{"formula": "orthorhombic tridymite (SiO2)", "sg": "C2221", "case": "+4.5% uniaxial strain along [010], other dimensions held", "xc": "PBEsol", "static k value": 4, "observed": "unstrained SiO2 (amorphous, fused quartz): static permittivity = 3.78 (at 1 kHz)"}
{"formula": "ordered Zr₀.₅Hf₀.₅O₂", "sg": "I4̄m2", "xc": "PBEsol", "static k value": 14, "observed": "Zr0.5Hf0.5O2 (ferroelectric orthorhombic, Pca21): static permittivity = 40 (film, 10 nm, C-V measurement)"}
{"formula": "AlBNP", "sg": "P6̄m2", "case": "under biaxial strain of -2.4% in the (0001) plane", "xc": "PBE+D3(BJ)", "remark": "doubtful", "static k value": 16}
{"formula": "ScBiGa₂O₆", "sg": "R3", "xc": "PBE", "static k value": 28}
{"formula": "Y2Ti2O5S2", "sg": "I4/mmm", "case": "at 4 GPa", "xc": "PBEsol", "remark": "doubtful", "static k value": 29}
{"formula": "4H-ZnS", "xc": "PBE", "static k value": 9, "observed": "ZnS (phase not stated): static permittivity = 8.32 (298 K, component 11, clamped, at 10 kHz)"}
{"formula": "ordered Mg₀.₅Zn₀.₅O", "sg": "R3̄m", "case": "-3% strain applied along the [0001] axis", "xc": "PBEsol", "static k value": 15}
{"formula": "K₃ClI₂", "sg": "P3̄m1", "case": "under biaxial strain of +2.4% in the (112̄0) plane", "xc": "r2SCAN", "static k value": 6}
{"formula": "zincblende BeSe", "sg": "F4̄3m", "case": "applied [110]–[001] shear of +4.5%", "xc": "PBEsol", "static k value": 8}
{"formula": "ZrCl4", "sg": "P2/c", "case": "-3% uniaxial strain along [100]", "xc": "PBE+D3(BJ)", "static k value": 6}
{"formula": "Na₂CaOF₂", "sg": "P4/mmm", "xc": "PBEsol", "static k value": 6}
{"formula": "B₆Sb", "sg": "R3̄m", "xc": "PBE", "static k value": 9}
{"formula": "w-AlN", "case": "under biaxial strain of +3% in the (0001) plane", "xc": "r2SCAN", "static k value": 9, "observed": "unstrained AlN (hexagonal, P63mc): static permittivity = 9.1"}
{"formula": "ScAlN2", "sg": "P3m1", "xc": "r2SCAN", "static k value": 11}
{"formula": "CaCdF₄", "sg": "P4/mmm", "xc": "PBE", "static k value": 9}
{"formula": "InAlP2", "sg": "P-4m2", "case": "-0.5% biaxial strain in the (001) plane", "xc": "PBE", "static k value": 12}
{"formula": "bütschliite K₂CaC₂O₆", "xc": "PBEsol", "static k value": 7}
{"formula": "TiSiO₄", "sg": "Cmmm", "xc": "PBEsol", "remark": "doubtful", "static k value": 105, "observed": "Ti0.5Si0.5O2 (alloy): static permittivity = 23 (sol-gel film calcined at 600 C, 0.5 kHz to 13 MHz, approximate)"}
{"formula": "spinel MgGa₂O₄", "case": "at 1.5 GPa", "xc": "PBEsol", "static k value": 10, "observed": "MgGa2O4 (spinel, Fd-3m) at ambient pressure: static permittivity = 9.3 (maximum value among ceramics)"}
{"formula": "Al3PAs2", "sg": "I-4m2", "xc": "r2SCAN", "static k value": 10}
{"formula": "willemite-II Si3N4", "sg": "I-43d", "case": "+2% uniaxial strain along [001], other dimensions held", "xc": "PBE", "static k value": 9, "observed": "unstrained Si3N4 (amorphous): static permittivity = 7.5"}
{"formula": "c-BN", "xc": "r2SCAN", "static k value": 7, "observed": "static permittivity = 7.1 (cubic, 300 K, IR reflectivity)"}
{"formula": "Al2PAs", "sg": "P3m1", "case": "+1% uniaxial strain along [11-20]", "xc": "r2SCAN", "static k value": 10}
{"formula": "ordered W₀.₅Mo₀.₅S₂", "sg": "P6̄m2", "case": "at 3 GPa", "xc": "PBE+D3(BJ)", "static k value": 13}